Y2Lu2S5O (space group C2) | r²SCAN | mean atomic volume 22.4 Å3/atom
Pt (space group Fm-3m) | EAM (force field) | mean atomic volume 15.7 Å3/atom; vs measured: volume = 15.08 Å³/atom (diffraction)
inverse perovskite Sm₃InN | PET-OMat-S (machine-learned potential) | mean atomic volume 24.3 Å3/atom; vs measured: volume = 23.64 Å³/atom (diffraction)
MoNbW$_{4}$C$_{6}$ (space group Cm) | SevenNet-l3i5 (machine-learned potential) | mean atomic volume 10.7 Å3/atom
ordered Sn$_{0.5}$Ge$_{0.5}$ScSbS$_{4}$ (space group C222) | GGA-PBEsol | mean atomic volume 22.1 Å3/atom
ordered Cd$_{0.5}$Zn$_{0.5}$Sn$_{0.5}$Ge$_{0.5}$O$_{3}$ (space group R3) | r²SCAN | mean atomic volume 11.3 Å3/atom
In$_{6}$Te$_{4}$SeS (space group Cm) | SevenNet-l3i5+D3(BJ) (machine-learned potential) | mean atomic volume 29.1 Å3/atom
chalcopyrite GaCuSe$_{2}$ | PET-OMAD-S (machine-learned potential) | mean atomic volume 21.5 Å3/atom; vs measured: volume = 21.76 Å³/atom (293 K, diffraction)
TiMgO$_{3}$ (space group C2/m) | rigid-ion Morse (force field) (remark: doubtful: it relaxed to a cell whose proportions differ from the given one's by over 8%) | mean atomic volume 11.6 Å3/atom; vs measured: TiMgO3 (R-3): volume = 10.25 Å³/atom (diffraction)
ordered Hf$_{0.5}$Zr$_{0.5}$N (space group P4/mmm) | GGA-PBEsol | mean atomic volume 11.6 Å3/atom
L12 NiPt3 (space group Pm-3m) | SevenNet-0 (machine-learned potential) (remark: not the ground state) | mean atomic volume 14.6 Å3/atom
TiTe$_{2}$ (space group C2/m) | PBE+D3(BJ) | mean atomic volume 25.1 Å3/atom; vs measured: TiTe2 (P-3m1): volume = 26.76 Å³/atom (diffraction)
ordered MgSi$_{0.5}$Ge$_{0.5}$O$_{3}$ (space group Cm) | MACE-MPA-0 (machine-learned potential) | mean atomic volume 10.9 Å3/atom
Al$_{2}$NiCo (space group P4/mmm) | MEAM (force field) | mean atomic volume 11.8 Å3/atom
B20 NiSi (space group P2$_{1}$3) | PET-MAD-S 1.6 (machine-learned potential) | mean atomic volume 11.2 Å3/atom; vs measured: NiSi (Pnma): volume = 12.15 Å³/atom (diffraction)
Al2TaNbO8 (space group P2) | MACE-MPA-0 (machine-learned potential) | mean atomic volume 10.4 Å3/atom
ordered Na$_{0.5}$Li$_{0.5}$AlO$_{2}$ (space group C222$_{1}$) | GGA-PBEsol | mean atomic volume 11.6 Å3/atom
La$_{4}$PbSrO$_{8}$ (space group Amm2) | r²SCAN | mean atomic volume 17.7 Å3/atom
CoCd$_{3}$SeS$_{3}$ (space group Amm2) | GGA-PBE | mean atomic volume 24.8 Å3/atom
HfSnS4 (space group C2/m) | PBE+D3(BJ) | mean atomic volume 22.3 Å3/atom
SnZr$_{3}$C$_{4}$ (space group P-43m) | PET-OMAD-S (machine-learned potential) | mean atomic volume 16.1 Å3/atom
In$_{3}$P$_{2}$As (space group P3m1) | MACE-MPA-0+D3(BJ) (machine-learned potential) | mean atomic volume 26.8 Å3/atom
zinc-blende InAs (space group F-43m) | LAK | mean atomic volume 30.1 Å3/atom; vs measured: volume = 27.79 Å³/atom (diffraction)
ordered Hf$_{0.5}$Zr$_{0.5}$O$_{2}$ (space group I4$_{1}$/a) | r²SCAN | mean atomic volume 11.2 Å3/atom